Calculated properties

According to GGA-PBEsol, Ta2V4RhNi (space group Pm) has a volume per atom of 14.0 Å³/atom.
According to GGA-PBEsol, CsRu2AsP (space group Cmcm) has a formation energy per atom of -0.51 eV atom⁻¹.
According to r2SCAN+D3(BJ), a sheet of Sn2PtS6 (space group C2/m) (1 layer) has an electron effective mass of 0.75 m_0.
According to r2SCAN+D3(BJ), Sc3As2 (space group Pnma) has a density of states N(E) averaged over approximately EF ± 0.4 eV of 0.724 states/eV per atom.
According to PET-OMat-S (machine-learned potential), a Sb-for-Ta substitution (Sb_Ta) (12-fold site) in Ta3B2 (space group P4/mbm) (1 out of 18) has an energy of substitution of 3.08 eV.
According to r²SCAN, SrMo8C9 (space group Cc) (middle pair) has a minimum Sr–Sr separation of 4.112 Å.
At the r2SCAN+D3(BJ) level, VTaCSe2 (space group P3m1) shows a volume per atom of 16.0 Å³/atom.
At the r²SCAN level, AgAl(001) surface (space group P21/m) (19.9 Å slab) shows a vacuum work function of 4.45 eV.
According to r²SCAN, V2SnO6(11-20) surface (space group P-31m) (4.9 Å slab) has a largest atomic spin magnetic moment of 0.000 μB.
According to r²SCAN, a Te-for-P substitution (Te_P) (site 4 of 4) in SrP3 (space group C2/m) (1 out of 24) has an a-axis lattice constant of 11.60 Å, a lattice parameter b of 7.534 Å, a c-axis lattice parameter of 8.616 Å, an average bond length at the dopant site (2 nearest neighbors) of 2.662 Å and a ΔV/V (per-atom volumes) of 1.726 %.
At the BEEF-vdW level, a Sr-for-Y substitution (Sr_Y) in YRu2CP (space group C2/c) (1 out of 6) shows a density of states N(E) averaged over approximately EF ± 0.4 eV of 0.400 states/eV per atom.
At the N12 level, the (001) surface of SrLa2SnO6 (space group P21/c) (12.0 Å film) (remark: doubtful: it includes the strain energy of another functional's geometry) shows a surface energy γ of 0.78 J m⁻².
At the HISS level, the (100) surface of Mg2Zn3S5 (space group Imm2) (5.8 Å film) shows a calculated Eg^dir of 4.341 eV.
According to PET-OMAD-S (machine-learned potential), La4Ir4Zn3Pd (space group P2/m) has a formation energy per atom of -0.69 eV atom⁻¹.
According to r²SCAN, Ta2Ru3Al(101) surface (space group P4/mmm) (8.8 Å slab) has a ⟨dNN⟩ of 2.550 Å, a slab thickness between the outermost nuclei of 7.683 Å and a shortest interatomic distance of 2.437 Å.
At the r²SCAN level, Fe substituting for Rh (next to 3 Pt, 6 Rh and 3 Ru) in Ru7Rh2Pt5 (space group P3m1) (25% Fe) shows a density of states N(E) averaged over approximately EF ± 0.4 eV of 1.095 states/eV per atom, a spin polarization near the Fermi level of -1.02 % and a largest atomic spin magnetic moment of 3.042 μB.
At the WC level, Ba2SrWO6(010) surface (space group C2/m) (6.0 Å slab) shows a VBM depth below vacuum of 4.19 eV.
At the SevenNet-l3i5+D3(BJ) (machine-learned potential) level, a neutral O vacancy defect (Vac_O) (site 9 of 12) in BaPdI4O12 (space group P1) (vs. pure elements, 36 atoms/cell) shows a formation energy E_f of 1.52 eV.
According to HISS+SOC, SrPtO3(110) surface (space group Cmcm) (6.1 Å slab) has a calculated Eg^dir of 2.639 eV.
According to HSE12s, V3Mo3Si2(10-10) surface (space group R32) (9.7 Å slab) has a calculated E_gap of 0.00 eV.
At the HSE level, VIr2Zn(110) surface (space group P4/mmm) (7.9 Å slab) shows a density of states N(E) averaged over approximately EF ± 0.2 eV of 0.549 states/eV per atom.
At the r²SCAN level, the (110) surface of SrNi4P2 (space group Cmmm) (14.9 Å film) shows a ⟨dNN⟩ of 2.292 Å, a slab thickness between the outermost nuclei of 14.03 Å and a shortest interatomic distance of 2.098 Å.
At the r2SCAN+D3(BJ) level, an As-for-S substitution (As_S) (site 6 of 6) in HfTiPtS6 (space group P3m1) (1 out of 24) shows an a-axis lattice constant of 3.530 Å, a c-axis lattice parameter of 16.65 Å, an average bond length at the dopant site (3 nearest neighbors) of 2.664 Å and a ΔV/V (per-atom volumes) of -0.930 %.
At the GGA-PBEsol level, Heusler CeCu2In(110) surface (7.0 Å slab) shows a magnetic moment of 0.16 μB per atom.
At the HSE level, Ta6Nb5(100) surface (space group C2/m) (17.6 Å slab) shows a vacuum work function of 3.46 eV.
According to r²SCAN, S substituting for O (5-fold site) in Sr2CrNbO6 (space group C2/m) (1 in 18) (remark: not the ground state) has an energy of substitution of 4.25 eV.
According to GGA-PBEsol, V2AlN (space group R-3m) has a density of states N(E) averaged over approximately EF ± 0.2 eV of 1.009 states/eV per atom, an average band velocity magnitude at EF of 2.634 10⁵ m/s, a modulus of rigidity (Hill average) of 52.66 GPa, a Young's modulus E in the Hill approximation of 144.1 GPa, an elastic stiffness constant C11 of 330.1 GPa and an elastic stiffness constant C12 of 83.59 GPa.
At the optPBE-vdW level, Pt2AuTe3 (space group P-3m1) shows a density of states N(E) averaged over approximately EF ± 0.4 eV of 0.402 states/eV per atom.
According to LDA, MgZn2O3(11-20) surface (space group P-3m1) (9.0 Å slab) has a calculated Eg^dir of 0.732 eV. Experimentally, MgZn2O3 (alloy, P63mc) has a band gap of 3.99 eV (film, optical transmission).
According to LDA, LaRh2SbAs (space group P4/nmm) has a calculated E_gap of 0.00 eV.
According to r²SCAN, CdZn2Te3 (space group Cmc21) has a volume per atom of 30.6 Å³/atom.
At the GGA-PBEsol level, a neutral N vacancy defect (Vac_N) (site 2 of 4) in Hf4Zr3N7 (space group C2/m) (vs. pure elements, 42 atoms/cell) shows a formation energy E_f of 3.41 eV.